| Compound | Space group | System | Theory | Remark | Result | measured |
|---|---|---|---|---|---|---|
| magnesium chromium oxide MgCr2O5 | Cmcm, #63 | - | r²SCAN | - | calculated E_g 0.0 eV | - |
| MgZn3Se2Te2 | Cm | - | PET-OMAD-S (machine-learned potential) | - | lowest optical phonon frequency at Γ (imaginary shown as negative) 43.48 cm⁻¹ | - |
| RuPt2Al4 | R-3m | +2% uniaxial strain along [0001] | r²SCAN | - | calculated E_g 0.0 eV | - |
| SrTe2O6 | R3, #146 | - | r2SCAN+D3(BJ) | - | max. Γ phonon freq. (computed cell) 716.4 cm⁻¹ | - |
| CdSiN2 | I-42d | -2.4% biaxial strain in the (001) plane | HSE06 | without LO-TO splitting | highest optical phonon frequency at Γ 941 cm⁻¹ | - |
| In2AlBAs4 | Amm2 | at 2 GPa | optB88-vdW | - | volume 23 Å³ per atom | - |
| zirconium vanadium carbide ZrVC | Cmmm, #65 | - | r2SCAN-L | doubtful: it includes the strain energy of another functional's geometry | ΔH_f -0.6 eV atom⁻¹ | - |
| Rb2KInIBr3 | Pm, #6 | - | PBEsol | - | K_0 15 GPa | - |
| Al2PN | P4/mmm, #123 | - | PET-OMAD-S (machine-learned potential) | - | max. Γ phonon freq. (computed cell) 548.6 cm⁻¹ | - |
| L10 manganese aluminum | - | - | r²SCAN | - | total magnetic moment per atom 1.4 μB/atom | - |
| La-Mg-Ga compound La4Mg3Ga | R-3m, #166 | +3% uniaxial strain parallel to [1-100] | r²SCAN | - | cell length a 5.645 Å; cell parameter along the c axis 27.12 Å; calculated density 4.751 g/cm3; mean nearest-neighbour distance 3.310 Å; shortest Mg–neighbor distance in the first coordination shell 3.313 Å; distance from Mg to its farthest first-shell neighbor 4.113 Å | - |
| barium gold nitride Ba2AuN | R3m, #160 | - | M08-HX | - | calculated E_g 3.3 eV | - |
| silver mercury indium sulfide AgHg2InS4 | I-42m, #121 | - | PET-MAD-S 1.6 (machine-learned potential) | - | lowest optical phonon frequency at Γ (imaginary shown as negative) 18.77 cm⁻¹ | - |
| Mg-Pd-Ga compound MgPdGa | P-6m2, #187 | - | PET-OMat-S (machine-learned potential) | - | K_0 88 GPa | - |
| Al2ZrTi | P4mm | - | r²SCAN | - | ΔH_f -0.2 eV atom⁻¹ | - |
| Ru-Rh-In-Sn compound RuRhInSn | F-43m, #216 | - | r²SCAN | - | lowest optical phonon frequency at Γ (imaginary shown as negative) 147.6 cm⁻¹ | - |
| Pb4SiGe5 | Cm, #8 | - | PBEsol | - | Debye temperature Θ_D from the average sound velocity 194.4 K | - |
| AgPS | Pnma, #62 | - | LAK | - | calculated E_g^dir 0.789 eV | - |
| wurtzite beryllium telluride | - | - | PBEsol | - | K_0 60 GPa | BeTe (F-43m): bulk modulus 66.8 GPa |
| barium titanium vanadium oxide BaTiV2O8 | P-3m1, #164 | - | r²SCAN | - | electron effective mass m* 1.09 m0 | - |
| zinc-blende CdTe | F-43m | +0.75% shear strain between [110] and [001] | LDA | - | total energy per atom referenced to zero strain 0.129 meV per atom; shear stress 0.167 GPa | - |
| cubic caesium silver indium chloride | - | - | HSE06 | - | calculated E_g 2.4 eV | - |
| aluminium monotelluride | Fm-3m, #225 | - | r2SCAN+D3(BJ) | - | calculated density 5.266 g/cm3; mean nearest-neighbour distance 2.899 Å; cell length a 5.799 Å; minimum Al–neighbor distance d_min 2.899 Å | - |
| V-Zr-Cr-Ru compound VZrCrRu | P4mm, #99 | - | MACE-MPA-0 (machine-learned potential) | - | lowest optical phonon frequency at Γ (imaginary shown as negative) 87.96 cm⁻¹ | - |
| cesium sodium scandium hydride Cs2NaScH6 | Fm-3m, #225 | - | LDA (VWN) | - | reciprocal of the direction-averaged inverse hole effective mass 1.401 m0 | - |
| PbGe4O9 | C2 | - | r²SCAN | - | volume 13 Å³ per atom | volume 12.59 Å³/atom (diffraction) |
| magnesium cobalt manganese oxide MgCoMn3O8 | P63mc, #186 | - | r²SCAN | not the ground state | K_0 168 GPa | - |
| MgZnSSe | Pmm2, #25 | biaxial ε_∥ = +1%, (001) plane | LAK | - | calculated E_g^dir 2.977 eV | - |
| Ta-W-Cr compound Ta4WCr | P4/mmm, #123 | - | r²SCAN | - | volume 17 Å³ per atom | - |
| tantalum selenide Ta2Se | P4/nmm, #129 | - | r2SCAN+D3(BJ) | - | ΔH_f -0.5 eV atom⁻¹ | - |
| Li2CdGeS3Se | Cm, #8 | - | SevenNet-0 (machine-learned potential) | without LO-TO splitting | highest optical phonon frequency at Γ 347 cm⁻¹ | - |
| lutetium carbide Lu3C2 | P-3m1, #164 | - | PBEsol | without LO-TO splitting | highest optical phonon frequency at Γ 540 cm⁻¹ | - |